Computed values

| Compound | Space group | Case | Functional | Result | observed |
|---|---|---|---|---|---|
| W2Fe3P | P63/mmc | - | PBEsol | ΔE_f -0.30 eV per atom | - |
| Hf5ZnSb2 | I4/mcm | - | r²SCAN | density 12.12 g/cm3; E_compound − E_competing phases -2 meV/atom; atomization energy per atom 5.30 eV per atom; DOS at the Fermi level 0.53 per eV per atom | - |
| Y3GaC | Pm-3m | - | r²SCAN | ΔE_f -0.60 eV per atom | - |
| Ge₅Te₆ | C2/m | (11-1) facet | r²SCAN | surface energy 0.15 J/m^2 | - |
| SnZnN₂ | P3m1 | - | r2SCAN, of the electrons alone, at long wavelengths | optical anisotropy Δn 0.149; refr. index 2.750 | - |
| AgCdCr4Se8 | F-43m | - | r2SCAN, with independent particles | film k at 365 nm 1.59; index of refraction of the film at 365 nm 2.86 | - |
| LaGe | Cmcm | - | PBEsol | calculated electronic band gap 0.00 eV | LaGe (Pnma): band gap 0 eV (a metal, no gap) |
| Fe₂MnGe₂ | Pmma | - | r²SCAN | shear modulus of elasticity 71 GPa; Young's modulus (Y) 175 GPa | - |
| BeLi₂GeSe₄ | I-4 | - | r²SCAN | magnetic moment 0.00 μB per atom | - |
| HgPd₆Te₂ | I4mm | - | linear response in r2SCAN | λ 0.44 | - |
| Y2Fe2Si2B | C2/m | - | r²SCAN | largest site-resolved magnetic moment 1.15 Bohr magnetons; μ_0M 0.00 T; magnitude of the spin polarization at the Fermi level 0.00 %; energy by which FM order is favored over the best competing order -29 meV per magnetic atom | - |
| BiAlB₂O₆ | R-3 | - | r²SCAN | ε_∞ 3.91; lowest optical phonon frequency ω_opt(Γ) 120 cm-1; highest zone-centre vibrational frequency including the LO shift 1387 cm-1 | - |
| Pr2Pt2In | P4/mbm | - | r²SCAN | ΔE_f -1.11 eV per atom | - |
| Heusler MnCo₂Sb | - | - | time-dependent r2SCAN | main peak position of the TDDFT energy-loss function 20.5 eV | - |
| kesterite ZnAg₂GeS₄ | I-4 | - | r2SCAN's bands fitted to HSE06's (with spin-orbit coupling) | energy gap E_g of the band structure used, at the HSE06+SOC level 2.17 eV | - |
| In₅As₃Se₃ | Pmm2 | - | HSE06 | min[E_CB2(k) − E_CB1(k)] for k near the CBM (HSE06, up to 5 eV) 1.49 eV | - |
| Bi₂GeTe₄ | R-3m | - | strained cells' levels (r2SCAN, without spin-orbit coupling) | valence-band deformation potential 4.8 eV | - |
| CsSO₂F | Pnma | - | AMSET without the carriers' screening of phonons (r2SCAN's bands fitted to HSE06's, with spin-orbit coupling) | POP share of the total electron scattering rate at 600 K (pure crystal) 96 %; thermoelectric power factor (PF) anisotropy ratio, best/worst axis, with electron doping optimised for the best axis (AMSET, T = 600 K) 5.7; maximum n-type power factor along the best axis at 600 K (AMSET) 0.2 μW/(cm K²); electrical conductivity σ calculated with AMSET for 10¹⁹ cm⁻³ electron doping at 600 K 0.00 S/cm; electron drift mobility μ computed using AMSET at a carrier density of 10¹⁹ cm⁻³ and 600 K 0.0 cm² V⁻¹ s⁻¹ | - |
| ZnCu₂SiTe₂Se₂ | C2 | - | HSE06 | volume per atom 24.2 A^3/atom | - |
| SnBaGe₃O₉ | P-6c2 | - | perturbation theory (r2SCAN) | ε_∞ (AMSET input) 3.0 | - |
| MgHf4N5 | I4/m | - | r²SCAN | RMS Fermi velocity v_F,rms 9.68 10⁵ m/s; plasma frequency for light polarized along a 5.27 eV; plasma energy along the b direction 5.27 eV; ω_p (E ∥ c) 7.76 eV | - |
| Y₄C₂Cl₅ | C2/m | nonmagnetic calculation | r²SCAN | volume per atom 22.3 A^3/atom | - |
| PdTe | P4₂/mmc | - | r²SCAN | magnetic moment 0.00 μB per atom | - |
| CsAgN₂O₆ | C2/m | - | r2SCANh | ε_∞ 2.51; lowest optical phonon frequency ω_opt(Γ) 28 cm-1; highest zone-centre vibrational frequency including the LO shift 1554 cm-1 | - |